Calculated properties

rhombohedral K4SeTe in R-3m
functional: MACE-MPA-0 (machine-learned potential)
elastic stiffness c44: 8.15 GPa

tetragonal Sc2S2Se in I-4m2
functional: r²SCAN
remark: doubtful: the cell is unstable against strain in DFT
elastic stiffness c44: 3.42 GPa

tetragonal Na3AsSe4 in P-421c
functional: GGA-PBEsol
elastic stiffness c44: 5.54 GPa

α-cristobalite silicon(IV) oxide
functional: MACE-MPA-0 (machine-learned potential)
elastic stiffness c44: 71.30 GPa
expt.: C44 = 67.2 GPa (Brillouin scattering)

trigonal Zr6CN5 in P-3m1
functional: PET-OMat-S (machine-learned potential)
elastic stiffness c44: 153.8 GPa
ν_VRH: 0.257

trigonal MoSiC2 in P3m1
functional: PET-OMAD-S (machine-learned potential)
elastic stiffness c44: 41.28 GPa
ν_VRH: 0.354

Ti3NbN4 in P4/mmm
functional: MACE-MPA-0 (machine-learned potential)
elastic stiffness c44: 100.9 GPa

tetragonal magnesium antimonate (MgSb2O6) in P42/mnm
functional: SevenNet-l3i5 (machine-learned potential)
elastic stiffness c44: 92.42 GPa
ν_VRH: 0.259
aggregate compressional wave velocity V_P: 7.035 km s⁻¹
v_t (polycrystal): 4.013 km s⁻¹
θ_D from elastic constants: 585.7 K

Ba2HfRuO6 in P4/mmm
functional: SevenNet-0 (machine-learned potential)
remark: not the ground state
elastic stiffness c44: 74.12 GPa
ν_VRH: 0.285

HgZnSe2 in P3m1
functional: SevenNet-l3i5 (machine-learned potential)
elastic stiffness c44: 14.05 GPa
ν_VRH: 0.349
aggregate compressional wave velocity V_P: 3.246 km s⁻¹
v_t (polycrystal): 1.561 km s⁻¹
θ_D from elastic constants: 173.9 K

rhombohedral CdHgZn3S5 in R3m
functional: PET-OMat-S (machine-learned potential)
elastic stiffness c44: 22.39 GPa
ν_VRH: 0.318
aggregate compressional wave velocity V_P: 4.339 km s⁻¹
v_t (polycrystal): 2.240 km s⁻¹
θ_D from elastic constants: 264.0 K

InAlS3 in R32
functional: PET-MAD-S 1.6 (machine-learned potential)
elastic stiffness c44: 36.76 GPa
ν_VRH: 0.309
aggregate compressional wave velocity V_P: 6.014 km s⁻¹
v_t (polycrystal): 3.164 km s⁻¹
θ_D from elastic constants: 390.1 K

trigonal Ga4P2AsSb in P3m1
functional: GGA-PBE
remark: doubtful
elastic stiffness c44: 31.05 GPa
ν_VRH: 0.306
empirically predicted hardness H_V: 4.083 GPa

In2GaSb3 in P3m1
functional: PET-OMAD-S (machine-learned potential)
elastic stiffness c44: 19.74 GPa

rhombohedral InGaNAs in R3m
functional: PET-OMat-S (machine-learned potential)
elastic stiffness c44: 25.85 GPa
ν_VRH: 0.397
empirically predicted hardness H_V: 2.223 GPa
aggregate compressional wave velocity V_P: 3.845 km s⁻¹
v_t (polycrystal): 1.591 km s⁻¹
θ_D from elastic constants: 199.1 K

rhombohedral CdHg4Te5 in R3m
functional: PET-MAD-S 1.6+D3(BJ) (machine-learned potential)
elastic stiffness c44: 7.98 GPa